First-principles data

Q: What does LDA give for Li2AuAgSn2 in P-6m2 (+1% biaxial strain in the (0001) plane)?
A: The density of states N(E) averaged over approximately EF ± 0.2 eV is 0.271 states/eV per atom, the strain energy is 2.167 meV per atom and the mean in-plane stress σ∥ (positive = tensile) is 1.825 GPa.

Q: What does PBE+D3 give for rock-salt NaI (-3% [111] uniaxial strain)?
A: The average electron effective mass is 0.27 m_0.

Task: estimate the PBEsol result for BaPbS2 in R-3m (-3% uniaxial strain along [11-20], other dimensions held).
Answer: strain energy 7.585 meV per atom and uniaxial stress (+ tensile, − compressive) -2.797 GPa

Task: estimate the PET-OMat-S (machine-learned potential) result for Sr2CdWS6 in I4/m.
Answer: mean atomic volume 23 Å³ per atom

Q: What does HSE06 give for a free-standing 2D crystal of ordered Sn0.5Ge0.5Bi2Se4 (remark: doubtful)?
A: The IP is 5.9 eV.

Task: estimate the GFN1-xTB (tight binding) result for BP in P-6m2.
Answer: VRH shear modulus G 37.37 GPa, VRH Young's modulus 96.25 GPa, energy relative to the P63/mmc phase 1.53 meV per atom and ν (Hill average) 0.288
Measurements on BP (F-43m) find a shear modulus of 136 GPa, a Young's modulus of 324 GPa and a Poisson's ratio of 0.19.

Task: estimate the PBE result for Cu3Ag3Sn2 in R3m.
Answer: density of states N(E) averaged over approximately EF ± 0.2 eV 0.236 states/eV per atom

Task: estimate the r²SCAN result for LaInN2 in P4/mmm.
Answer: density of states N(E) averaged over approximately EF ± 0.2 eV 0.273 states/eV per atom and mean magnitude of the group velocity on the Fermi surface 2.778 10⁵ m/s

Q: What does MACE-MPA-0 (machine-learned potential) give for Fe4Co3Mn in Cmmm?
A: The VRH shear modulus G is 90.88 GPa, the VRH Young's modulus is 233.2 GPa, the ν (Hill average) is 0.283, the longitudinal sound velocity vl (polycrystalline) is 6.070 km/s, the polycrystalline shear wave velocity is 3.340 km/s and the ΘD (elastic) is 489.7 K.

Q: What does PBE give for zinc-blende InP in F-43m (+2% biaxial strain in the (001) plane, other dimensions held)?
A: The strain energy is 8.346 meV per atom and the mean in-plane stress σ∥ (positive = tensile) is 2.427 GPa.

Task: estimate the PBEsol result for TiCo in P-6m2.
Answer: mean atomic volume 13 Å³ per atom

Task: estimate the PET-OMAD-S (machine-learned potential) result for FeNi2O4 in Fd-3m.
Answer: mean atomic volume 9 Å³ per atom

Task: estimate the rev-vdW-DF2 result for ordered W0.25Mo0.75Te2 in Imm2.
Answer: formation energy per atom -0.2 eV/atom

Task: estimate the r²SCAN result for L12 PdCu3 in Pm-3m (started as P4/mmm (form 2)) (remark: doubtful: it includes the strain energy of another functional's geometry).
Answer: ΔE relative to P4/mmm (form 1) 3.63 meV per atom

Task: estimate the LDA result for CoAl4 in C2/m (10 GPa).
Answer: lattice parameter b 2.675 angstrom, c-axis lattice parameter 6.352 angstrom, calculated density 4.324 g/cm³, average nearest-neighbor distance ⟨dNN⟩ 2.455 angstrom and Co-site bond length averaged over the 12 nearest neighbours 2.559 angstrom

Q: What does optB88-vdW give for MnFePtNi9 in P3m1?
A: The theoretical Eg is 0.0 eV.

Task: estimate the AM05 result for Ta2NbN3 in P-62m (-0.5% biaxial strain in the (0001) plane).
Answer: density of states N(E) averaged over approximately EF ± 0.4 eV 0.078 states/eV per atom

Task: estimate the PBEsol result for Heusler TiAlRu2 in Fm-3m.
Answer: calculated density 8.416 g/cm³, average nearest-neighbor distance ⟨dNN⟩ 2.609 angstrom, lattice parameter a 6.024 angstrom and Al-site bond length averaged over the 8 nearest neighbours 2.609 angstrom

Task: estimate the revPBE result for ε-FeSi in P2_13 (+2.4% [001] uniaxial strain).
Answer: strain energy 5.924 meV per atom and uniaxial stress (+ tensile, − compressive) 6.843 GPa

Q: What does PET-OMat-S (machine-learned potential) give for AuAlTe2 in R3m?
A: The formation energy per atom is -0.2 eV/atom.

Q: What does PBEsol give for BaNbMnBi2 in I-4m2?
A: The formation energy per atom is -0.1 eV/atom.

Task: estimate the PBEsol result for a free-standing 2D crystal of Sn3SO6 (cell parameters taken from Pb3SO6).
Answer: mh* (harmonic average over directions) 1.056 m_0

Q: What does PBE give for GaBNP in P3m1 (at 15 GPa)?
A: The mean atomic volume is 11 Å³ per atom.

Task: estimate the PBEsol result for ScBN2 in Pmn2_1.
Answer: formation energy per atom -1.4 eV/atom

Task: estimate the PBE+D3(BJ) result for HfSn3S7Se in P3m1 (4.5 GPa).
Answer: lattice parameter a 3.610 angstrom, c-axis lattice parameter 21.84 angstrom, calculated density 5.646 g/cm³ and average nearest-neighbor distance ⟨dNN⟩ 2.556 angstrom

Q: What does PBEsol give for ordered In0.75Ga0.25P in Amm2 (cell parameters taken from In3GaAs4) (remark: doubtful: the gap is so narrow that the bands may be crossed or inverted)?
A: The theoretical minimum direct band gap is 0.023 eV.
When In0.75Ga0.25P (P63mc) is measured, the band gap is 1.6 eV (nanostructure, 10 K, photoluminescence assigned to band-to-band emission).

Task: estimate the PBEsol result for Au3CuSn4 in P2/m (-2% [001] uniaxial strain).
Answer: density of states N(E) averaged over approximately EF ± 0.2 eV 0.324 states/eV per atom, strain energy 1.524 meV per atom and uniaxial stress (+ tensile, − compressive) -1.280 GPa

Q: What does MACE-MPA-0+D3(BJ) (machine-learned potential) give for ordered In0.5Ga0.5S in R3m (+1% (0001) biaxial strain) (remark: without LO-TO splitting)?
A: The highest-frequency Γ mode without LO–TO splitting is 314 cm-1.

Task: estimate the PBEsol result for ordered Hf0.25Zr0.25Ti0.5O2 in Cmm2.
Answer: mean atomic volume 11 Å³ per atom

Q: What does EAM (force field) give for CoPt3Al6 in P3m1 (remark: without LO-TO splitting)?
A: The highest-frequency Γ mode without LO–TO splitting is 341 cm-1.

Q: What does rev-vdW-DF2 give for In2B3As5 in Fmm2 (0.5 GPa)?
A: The lattice parameter a is 5.857 angstrom, the lattice parameter b is 18.84 angstrom, the c-axis lattice parameter is 6.945 angstrom, the calculated density is 5.518 g/cm³, the average nearest-neighbor distance ⟨dNN⟩ is 2.136 angstrom and the As-site bond distance averaged over the first neighbor shell is 2.051 angstrom.

Q: What does r2SCAN+D3(BJ) give for MoReS2Se2 in P-6m2 (+1% (0001) biaxial strain)?
A: The lattice parameter a is 3.228 angstrom, the c-axis lattice parameter is 12.58 angstrom, the calculated density is 7.377 g/cm³, the average nearest-neighbor distance ⟨dNN⟩ is 2.466 angstrom, the shortest bond length from S to its first coordination sphere is 2.416 angstrom and the first-shell S bond distance (max.) is 2.416 angstrom.